Computed values

With LDA (VWN), we obtain for Cd2AsF in R3m (at 2 GPa) (remark: doubtful) a density of states within about 0.2 eV of the Fermi level of 0.047 states/eV per atom.
With AM05, we obtain for WC-type MoN in P-6m2 (-2% uniaxial strain along [1-100]) a density of states within about 0.2 eV of the Fermi level of 0.527 states/eV per atom and a mean Fermi velocity of 6.498 10⁵ m/s.
Calculations on NaSb in P4/mmm with LDA (remark: doubtful) yield a density of states within about 0.2 eV of the Fermi level of 0.340 states/eV per atom.
With LDA, we obtain for Pb2SnRuO6 in P4/mmm a density of states within about 0.2 eV of the Fermi level of 0.422 states/eV per atom.
Calculations on Ti2TaRu3 in P4/mmm with PBE (remark: doubtful) yield a density of states within about 0.2 eV of the Fermi level of 0.577 states/eV per atom.
Calculations on copper(II) oxide in P4_2/mmc ((001)-plane biaxial strain: +1.6%) with PBEsol yield a density of states within about 0.2 eV of the Fermi level of 0.543 states/eV per atom and a mean Fermi velocity of 3.061 10⁵ m/s.
With PBEsol, we obtain for Zr2Al in I4/mcm ((001)-plane biaxial strain: -0.5%) a density of states within about 0.2 eV of the Fermi level of 1.075 states/eV per atom, an energy relative to the unstrained cell of 0.245 meV/atom and a mean in-plane stress, positive in tension of -0.625 GPa.
Calculations on sodium iron arsenide in P4/nmm with revPBE (remark: doubtful) yield a density of states within about 0.2 eV of the Fermi level of 0.512 states/eV per atom.
Calculations on InGaSbAs in R3m with PBE+D3(BJ) yield a density of states within about 0.2 eV of the Fermi level of 0.116 states/eV per atom.
Calculations on Sn2TiSe3Te3 in P3m1 with LDA yield a density of states within about 0.2 eV of the Fermi level of 0.418 states/eV per atom.
With PBEsol, we obtain for CoMoSi in P-62m (at 3 GPa) a density of states within about 0.2 eV of the Fermi level of 1.027 states/eV per atom.
Calculations on CdFe4P4S in I4/mmm with PBE yield a density of states within about 0.2 eV of the Fermi level of 0.677 states/eV per atom, a spin polarisation near the Fermi level of -11.82 % and a largest spin moment on one atom of 0.912 μB.
With PBE, we obtain for NiPt in R-3m a density of states within about 0.2 eV of the Fermi level of 1.463 states/eV per atom, a mean Fermi velocity of 3.276 10⁵ m/s, a spin polarisation near the Fermi level of -66.65 % and a largest spin moment on one atom of 0.822 μB. Measurements on Ni0.5Pt0.5 (alloy, Fm-3m) find an ordered moment of 0.28 μB (for Ni, magnetic diffuse neutron scattering).
With LDA, we obtain for ZrNbN2 in P-6m2 (uniaxial strain ε = +4.5% along [11-20]) a density of states within about 0.2 eV of the Fermi level of 0.418 states/eV per atom, a mean Fermi velocity of 4.375 10⁵ m/s, an energy relative to the unstrained cell of 29.82 meV/atom and a uniaxial stress, positive in tension of 18.90 GPa.
Calculations on ZrTiSiGe in Pm (at 3 GPa) with LDA yield a density of states within about 0.2 eV of the Fermi level of 0.267 states/eV per atom.
Calculations on ZrCuAl2 in P4/nmm with PBE yield a density of states within about 0.2 eV of the Fermi level of 0.427 states/eV per atom, a shear modulus (Hill average) of 61.20 GPa, a Young's modulus (Hill average) of 153.0 GPa, an elastic constant C11 of 182.3 GPa, an elastic constant C12 of 70.40 GPa and an elastic constant C13 of 65.43 GPa.
With revPBE+D3(BJ), we obtain for InTlSe2 in I4/mcm a density of states within about 0.2 eV of the Fermi level of 0.293 states/eV per atom.
Calculations on molybdenum in Im-3m with r2SCAN yield a density of states within about 0.2 eV of the Fermi level of 0.568 states/eV per atom, a mean Fermi velocity of 8.331 10⁵ m/s, a shear modulus (Hill average) of 128.5 GPa, a Young's modulus (Hill average) of 333.1 GPa, an elastic constant C11 of 495.0 GPa and an elastic constant C12 of 160.4 GPa. As measured, it has a shear modulus of 116 GPa (bcc), a Young's modulus of 317 GPa (bcc, 293 K), a C11 of 460 GPa (bcc, single crystal, 298 K) and a C12 of 176 GPa (bcc, single crystal, 298 K).
With PBE+D3(BJ), we obtain for Bi2InSbTe6 in R3m ((0001)-plane biaxial strain: -2.4%) (remark: doubtful) a density of states within about 0.2 eV of the Fermi level of 0.091 states/eV per atom.
With r2SCAN, we obtain for TiNbO4 in Cmmm a density of states within about 0.2 eV of the Fermi level of 0.573 states/eV per atom and an energy relative to the I41/a structure of -105.9 meV/atom.
With r²SCAN+SOC, we obtain for TaMoPt2 in Pmm2 a density of states within about 0.2 eV of the Fermi level of 0.448 states/eV per atom and a mean Fermi velocity of 5.240 10⁵ m/s.
Calculations on PtAgCuAl in Pmmm (uniaxial strain ε = -1% along [010]) with TPSS yield a density of states within about 0.2 eV of the Fermi level of 0.372 states/eV per atom and a mean Fermi velocity of 7.215 10⁵ m/s.
With PBEsol, we obtain for NiTi in P21/m a density of states within about 0.2 eV of the Fermi level of 0.719 states/eV per atom and a mean Fermi velocity of 1.988 10⁵ m/s.
With SCAN, we obtain for Ti4IrAu3 in P4/mmm a density of states within about 0.2 eV of the Fermi level of 1.273 states/eV per atom.